Simulation summary

MgCu2SiSe4 (Pmn21), +4.5% shear strain between [010] and [100] by B3LYP => calculated band-gap energy 2.43 eV
Rb2K2BeAsP (R3m), uniaxially strained by -1% along [11-20] by PET-OMat-S (machine-learned potential) => E(ε) − E(0) 0.272 meV per atom, σ (uniaxial, tension positive) -0.235 GPa
Lu3S2 (R-3m) by HSE06 => volume 22.4 Å^3/atom
ZrN (P-62m), -1.2% biaxial strain in the (0001) plane by HSE06 => density of states N(E) averaged over approximately E_F ± 0.2 eV 0.477 states/eV per atom, E(ε) − E(0) 5.533 meV per atom, average in-plane stress (σ_xx + σ_yy)/2 (tensile > 0) -5.957 GPa
Ga2AlPSb2 (P3m1), under uniaxial strain of +1.5% in the [1-100] direction, other dimensions fixed by r2SCAN+SOC => calculated band-gap energy 0.00 eV
Ga4P3N (Cm) by r2SCAN => polycrystalline P-wave velocity 6.328 km s⁻¹, polycrystalline shear wave velocity 3.678 km s⁻¹, θ_D from elastic constants 464.9 K
Zr2TiHfN4 (I4/mmm) by mBEEF => density of states N(E) averaged over approximately E_F ± 0.2 eV 0.353 states/eV per atom
GaPSSe3 (P1) by r2SCAN-L => orientationally averaged effective hole mass (harmonic average) 0.765 m_0
ZnPd2Si2 (C2/m) by r2SCAN+SOC => volume 16.0 Å^3/atom
LuWO4 (Cmmm) by PET-OMat-S (machine-learned potential) => Voigt–Reuss–Hill shear modulus 80.88 GPa, Young's modulus (Voigt–Reuss–Hill average) 212.1 GPa, Poisson's ratio ν_H in the Hill approximation 0.311, polycrystalline P-wave velocity 5.718 km s⁻¹, polycrystalline shear wave velocity 2.994 km s⁻¹, θ_D from elastic constants 424.4 K
Cd4Zn3S6Se (R3m), under 2 GPa by r2SCAN0 => volume 22.5 Å^3/atom
TaAsP (P-1) by PBEsol => calculated band-gap energy 0.00 eV
GaAl2P2As (P3m1), uniaxially strained by +1% along [11-20] by HSE06 => calculated band-gap energy 2.05 eV
NaAlPH (P63mc) by CAM-B3LYP (remark: without LO-TO splitting) => ω_max(Γ) 1699 1/cm
Y2Mn2CoRuGe4 (C222) by HSE06 => net magnetic moment μ 0.88 μB per atom
TaMoNiPt (Pmmm) by HSE06 => calculated band-gap energy 0.00 eV
zincblende magnesium selenide by r2SCAN => volume 26.2 Å^3/atom
SrO (P63/mmc) by PBEsol => frequency of the lowest Γ-point optical mode (negative values denote imaginary frequencies) 116.1 1/cm, direction-averaged lattice contribution to the thermal conductivity at 300 K 7.962 W/(m K), basal-plane (⊥ c) lattice thermal conductivity at T = 300 K 7.599 W/(m K), κ_L along the c axis at 300 K 8.689 W/(m K), mean κ_lat of the monoisotopic crystal at T = 300 K 7.985 W/(m K); vs experimental value: SrO (Fm-3m): thermal conductivity = 12 W/(m K) (300 K), thermal conductivity = 10 W/(m K) (ceramic, 298 K); SrO (rocksalt, Fm-3m): thermal conductivity = 11 W/(m K) (270 K)
Ga3AsSb2 (P-3m1) by PBEsol => density of states N(E) averaged over approximately E_F ± 0.2 eV 0.427 states/eV per atom
RbK2OCl (P4/mbm) by MACE-MPA-0+D3(BJ) (machine-learned potential) => elastic constant C44 10.67 GPa, Poisson's ratio ν_H in the Hill approximation 0.281, polycrystalline P-wave velocity 4.020 km s⁻¹, polycrystalline shear wave velocity 2.217 km s⁻¹, θ_D from elastic constants 242.9 K
MoSiC2 (R3m) by PBEsol => density of states N(E) averaged over approximately E_F ± 0.2 eV 0.396 states/eV per atom, ⟨v_F⟩ 3.137 10⁵ m/s, Voigt–Reuss–Hill shear modulus 98.32 GPa, Young's modulus (Voigt–Reuss–Hill average) 257.3 GPa, elastic constant C11 389.0 GPa, elastic constant C12 156.8 GPa
AuPdAgIn (Pmmm) by HSE06 => calculated band-gap energy 0.00 eV
TaTiSi2 (Amm2), in the unit cell of ZrTiSi2 by r2SCAN+SOC => density of states N(E) averaged over approximately E_F ± 0.2 eV 0.624 states/eV per atom, ⟨v_F⟩ 3.634 10⁵ m/s
rhombohedral Se (R-3), at 2 GPa by PET-MAD-S 1.6+D3(BJ) (machine-learned potential) => frequency of the lowest Γ-point optical mode (negative values denote imaginary frequencies) 77.55 1/cm
TaCo2Al3 (P4/mmm) by HSE06 => density of states N(E) averaged over approximately E_F ± 0.4 eV 0.292 states/eV per atom, highest Γ-point phonon frequency of the simulation cell 421.8 1/cm
RhPd (P4/mmm), in the unit cell of RhNi by HSE06 => density of states N(E) averaged over approximately E_F ± 0.2 eV 0.819 states/eV per atom, ⟨v_F⟩ 6.019 10⁵ m/s
InNbO4 (Cmmm) by PBEsol => frequency of the lowest Γ-point optical mode (negative values denote imaginary frequencies) -88.85 1/cm
Cs2SrH4 (I4/mmm) by PBEsol => bulk elastic modulus 16 GPa
CB4Cl6O (R3m), under 1.5 GPa by PET-OMat-S+D3(BJ) (machine-learned potential) (remark: without LO-TO splitting) => ω_max(Γ) 2146 1/cm
ScInGa2N4 (Cm) by r2SCAN => volume 10.8 Å^3/atom
Pb2TaO4 (I4/mmm), under 2 GPa by r2SCAN => cell parameter a 3.972 Å, density ρ 10.43 g cm⁻³, average nearest-neighbour interatomic distance 2.131 Å, ⟨d⟩ from the Pb site to its 9 NNs 2.834 Å
ScVN2 (R-3m) by PET-MAD-S 1.6 (machine-learned potential) => frequency of the lowest Γ-point optical mode (negative values denote imaginary frequencies) 205.8 1/cm